First-principles data

GGA-PBEsol predicts that the V$_\text{Si}^{×}$ defect (next to 4 Co) in trigonal cobalt nickel silicide (Co$_{2}$NiSi$_{6}$) (P-3m1, no. 164) (supercell of 36 atoms) has a mean density of states in a window of roughly ±0.4 eV centred on E$_{F}$ of 0.297 states/eV per atom.

DFT-LDA gives triclinic ordered PbAl$_{0.5}$Ga$_{1.5}$O$_{4}$ (P1, no. 1) a formation energy from the elements of -2.11 eV per atom.

GGA-PBE predicts that a neutral As vacancy (6-fold site) in Ti2GaAs3 (P-6m2) (24-atom cell) has a mean density of states in a window of roughly ±0.4 eV centred on E$_{F}$ of 0.581 states/eV per atom.

PBE+D3(BJ) predicts that the N$_\text{O}$ defect (site 2 of 3) in orthorhombic chromium(VI) oxide (Ama2, no. 40) (1 in every 24 substituted) (remark: doubtful) has a max. atomic spin moment m$_{s}$ of 0.485 μ_B.

GGA-PBEsol gives the (010) surface of TiAl2 (Cmmm) (18.1 Å film) a surface energy γ of 1.74 J/m2.

GGA-PBEsol predicts that the (010) surface of HfTaNbC3 (Imm2) (6.7 Å film) has a mean density of states in a window of roughly ±0.2 eV centred on E$_{F}$ of 0.223 states/eV per atom.

GGA-PBE gives the Ta$_\text{Mo}$ defect in orthorhombic titanium molybdenum silicide (TiMoSi) (Ima2, no. 46) (25% Ta doping) a mean density of states in a window of roughly ±0.4 eV centred on E$_{F}$ of 0.744 states/eV per atom.

GGA-PBE predicts that the (100) surface of HfTiO4 (I-4m2) (7.8 Å film) has an E$_{vac}$ − E$_{CBM}$ of 3.89 eV.

GGA-PBE predicts that the (11-20) face of hexagonal lanthanum silver oxide (LaAgO$_{2}$) (P6$_{3}$/mmc, no. 194) (9.6 Å thick film) has a valence band maximum below the vacuum level of 4.10 eV.

PBE+D3(BJ) gives trigonal ordered Na$_{0.5}$Li$_{0.5}$Se$_{0.25}$S$_{0.75}$ (P3m1, no. 156) (remark: doubtful: it includes the strain energy of another functional's geometry) a formation energy referenced to the P3m1 phases of NaLiS$_{2}$ and NaLiSe$_{2}$ of -2.608 meV/atom.

GGA-PBE predicts that the rhombohedral copper gallium telluride(11-20) surface (R-3m, no. 166) (6.0 Å thick film) has a mean nearest-neighbor separation of 2.671 Å, a film thickness (nucleus to nucleus) of 4.368 Å and a shortest interatomic distance d$_{min}$ of 2.608 Å.

PBE+D3 predicts that 1T-tin(IV) selenide has an electron band mass of 0.28 mₑ. In the lab, it shows an electron mass of 0.4 m_e (trigonal).

rev-vdW-DF2 gives an atomically thin sheet of α-tin(II) selenide (Pnma, no. 62) (1 layer thick) a calculated minimum vertical band gap of 0.941 eV. In experiments on bulk SnSe (orthorhombic layered, Pnma), the smallest direct gap is 1.06 eV (single crystal, 300 K, spectroscopic ellipsometry).

GGA-PBEsol predicts that the (0001) face of trigonal nickel aluminum germanide (Ni$_{9}$Al$_{2}$Ge) (P-3m1, no. 164) (18.3 Å thick film) has a surface energy γ of 2.28 J/m2.

GGA-PBE gives the orthorhombic CCrTe(100) surface (Pmn2$_{1}$, no. 31) (6.8 Å thick film) a mean density of states in a window of roughly ±0.2 eV centred on E$_{F}$ of 0.282 states/eV per atom, a spin polarization P close to the Fermi level of 93.95 % and a max. atomic spin moment m$_{s}$ of 2.255 μ_B.

r²SCAN predicts that the N$_\text{C}$ defect in tetragonal lanthanum dicarbide (I4/mmm, no. 139) (1 in every 16 substituted) has a unit-cell edge length a of 3.939 Å, a lattice parameter c of 6.542 Å, an average distance from the impurity site to its closest neighbour of 1.275 Å and a change in cell volume per atom of -0.926 %.

HSE predicts that a film, in (110) orientation, of silicon disulfide (~14 Å thick, outermost S replaced by Te) has a calculated E$_{g}$ of 2.50 eV.

PBE+D3(BJ) predicts that an atomically thin sheet of monoclinic BiSbTe$_{3}$ (P2/m, no. 10) (2L) has an E$_{vac}$ − E$_{CBM}$ of 4.35 eV.

GGA-PBE gives the (010) face of nisbite (nickel diantimonide) (9.5 Å thick film) an electron work function of 4.53 eV.

PBE+rVV10L gives CoNiSi4 (P4/mmm) a mean density of states in a window of roughly ±0.2 eV centred on E$_{F}$ of 0.185 states/eV per atom.

GGA-PBE gives the (100) face of orthorhombic scandium gallium oxide (ScGaO$_{3}$) (Pnma, no. 62) (10.8 Å thick film) a mean nearest-neighbor separation of 1.962 Å, a film thickness (nucleus to nucleus) of 9.746 Å and a shortest interatomic distance d$_{min}$ of 1.897 Å.

SevenNet-l3i5 (machine-learned potential) gives orthorhombic titanium vanadium germanide (TiVGe$_{4}$) (F222, no. 22) (remark: without LO-TO splitting) a highest Γ-point phonon frequency of 329 cm^-1.

GGA-PBEsol predicts that orthorhombic ruthenium cobalt iridium silicide (RuCoIr$_{2}$Si$_{8}$) (Cmmm, no. 65) (remark: doubtful: the cell and its end members may not have kept one structure) has a formation energy referenced to the Cmmm phases of RuCo$_{3}$Si$_{8}$ and RuIr$_{3}$Si$_{8}$ of 8.404 meV/atom.

PET-OMat-S (machine-learned potential) gives the orthorhombic ordered Ta$_{0.5}$Nb$_{0.5}$As$_{0.5}$P$_{0.5}$(010) surface (Imm2, no. 44) (3.4 Å thick film) a surface energy γ of 1.81 J/m2.

GGA-PBE predicts that the V$_\text{Al}^{×}$ defect in trigonal ordered Ga$_{0.5}$Al$_{0.5}$N (P3m1, no. 156) (supercell of 36 atoms) has a total magnetic moment per cell of 3 μ_B and a max. atomic spin moment m$_{s}$ of 0.239 μ_B.

GGA-PBEsol predicts that the (100) face of tetragonal gadolinium iron germanide (GdFe$_{2}$Ge$_{2}$) (I4/mmm, no. 139) (6.0 Å thick film) has a mean nearest-neighbor separation of 2.414 Å, a film thickness (nucleus to nucleus) of 4.375 Å and a shortest interatomic distance d$_{min}$ of 2.226 Å.

r²SCAN gives tetragonal C$_{2}$FTi$_{3}$ (P-4m2, no. 115) a mean density of states in a window of roughly ±0.4 eV centred on E$_{F}$ of 0.656 states/eV per atom.

GGA-PBE gives the (110) surface of zinc-blende GaSb (F-43m) (4.4 Å film) a mean nearest-neighbor separation of 2.642 Å, a film thickness (nucleus to nucleus) of 2.779 Å and a shortest interatomic distance d$_{min}$ of 2.642 Å.

r²SCAN predicts that the Sb$_\text{Si}$ defect (site 2 of 2) in orthorhombic platinum palladium silicide (PtPdSi$_{2}$) (Pmn2$_{1}$, no. 31) (12.5% Sb doping) has a unit-cell edge length a of 3.610 Å, a b-axis lattice constant of 5.679 Å, a lattice parameter c of 6.123 Å, an average distance from the dopant site to its 8 nearest neighbors of 2.759 Å and a change in cell volume per atom of 4.950 %.

BKS (force field) predicts that low cristobalite (silicon dioxide) has a volume of 13.2 Å³/atom. Measurements on SiO2 (P43212) find a volume of 14.40 Å³/atom (338 K, diffraction).

PBE0@PBE predicts that the ferroelectric lithium tantalate(11-20) surface (R3c, no. 161) (5.1 Å thick film) has an E$_{vac}$ − E$_{CBM}$ of 1.47 eV.

vdW-DF-cx gives the hexagonal molybdenum mononitride(11-20) surface (P6$_{3}$/mmc, no. 194) (4.3 Å thick film) an electron work function of 4.03 eV. In the lab, MoN (phase not stated) shows a work function of 5.33 eV (capacitor top electrode material).